Calculated properties

| compound | space group | theory | remark | ΔE<sub>f</sub> [eV per atom] | experiment |
|---|---|---|---|---|---|
| NNbO<sub>2</sub>Sr | Ima2 | DFT-LDA | doubtful: it includes the strain energy of another functional's geometry | -2.7 | - |
| CHf<sub>2</sub>In | R-3m | HSE06 hybrid DFT | doubtful: it includes the strain energy of another functional's geometry | -0.8 | - |
| HfMnRuTi | P4mm | r²SCAN+rVV10 | - | -0.5 | - |
| Li<sub>2</sub>PbSb<sub>2</sub>Sr | P-3m1 | PBEsol+D3(BJ) | - | -0.7 | - |
| CMg<sub>2</sub>OSc<sub>6</sub> | Fm-3m | r2SCAN meta-GGA | - | -0.9 | - |
| B<sub>2</sub>InMo<sub>4</sub>P | P-6m2 | HSE06 hybrid DFT | - | -0.3 | - |
| Sn<sub>2</sub>TbZn | P4/nmm | SevenNet-0 (machine-learned potential) | - | -0.5 | - |
| HfRh | Cmcm | PET-OMat-S (machine-learned potential) | - | -0.9 | HfRh (Pm-3m): formation enthalpy -191.6 kJ/mol (experimental value quoted from Topor and Kleppa) |